First-principles data

[MS1] BiKS₂ (P-3m1), (10-10)-oriented surface, 3.5-Å-thick slab: calculated energy band gap = 0.00 eV; vs measured: BiKS2 (R-3m): optical gap = 1.55 eV (at room temperature, by diffuse reflectance, on a powder)
[HSE12s] NbTiV (P4/nmm): calculated energy band gap = 0.00 eV
[HISS] BaSrSbCl (R3m): calculated energy band gap = 1.79 eV
[optB86b-vdW] Al₃Mn₂Ni (P4/mmm), (101)-oriented surface, 8.0-Å-thick slab: calculated energy band gap = 0.00 eV
[hybrid DFT (HSE06)] Pd₂ScTi (P4/mmm): calculated energy band gap = 0.00 eV
[hybrid DFT (HSE06)] O₇Sr₂V₂, (110) surface slab, thickness t ≈ 12 Å (ordered-cell indices), S substitution at the outermost O sites: calculated energy band gap = 3.55 eV
[DFT (r2SCAN)] BiInO₂ (P6₃/mmc), (10-10)-oriented surface, 14.5-Å-thick slab: calculated energy band gap = 0.00 eV
[hybrid DFT (HSE06)] Ni₁₀TaTi (C2/m): calculated energy band gap = 0.00 eV